Computed values

At the r²SCAN level, the (112) Tl24Hg7SnBr40 surface (space group I-4m2) (remark: perhaps lowered by a distortion) shows a surface energy σ of 0.12 J m-2.

At the r²SCAN level, the (112) CeNi2Si2 surface (space group I4/mmm) shows a surface energy σ of 1.65 J m-2.

At the r2SCAN, with the LDA for the positron level, La3AgSn3 (space group C2/m) shows a positron lifetime in the defect-free lattice of 216.7 ps.

According to r²SCAN, Ta2BS (space group P6_3/mmc) has a bulk modulus K of 201 GPa.

According to r²SCAN, EuRhIn (space group Pnma) has a magnetic moment of 2.32 μB/atom. As measured, it has a net moment of 2.23 μB/atom (give or take 0.1, in a field of 5.5 T, at 4 K, from the magnetisation).

At the r²SCAN level, the (001) SrRhAl4Si2 surface (space group P4/mmm) shows a surface energy σ of 0.90 J m-2.

According to r²SCAN, MgGaAlO4 (space group P4_122) has a bulk modulus K of 206 GPa.

According to HSE06, Er2Sn2O7 pyrochlore (remark: 4f moments left out) has a magnetic moment of 0.00 μB/atom.

According to the study of a defect (r2SCAN+rVV10, against HSE06's band edges), silicon at the selenium position in ordered CdSe0.25S0.75 (space group Pmn2_1) has a defect formation enthalpy at mid-gap E_F under the growth conditions most favourable to the defect of 2.85 eV.

At the r²SCAN level, Zr7In3N2 (space group Cmmm) shows a V/N of 19.1 A^3/atom.

According to r²SCAN, monoclinic Mo9O26 (space group P2/c) has a modulus of rigidity of 50 GPa and a Young's modulus of elasticity of 128 GPa.

At the r2SCAN+rVV10 level, RbAlH2 (space group Cmcm) shows a D_calc of 2.28 g/cm³, a ΔE vs. competing phases of 7 meV per atom and an atomisation energy per atom of 2.57 eV atom⁻¹.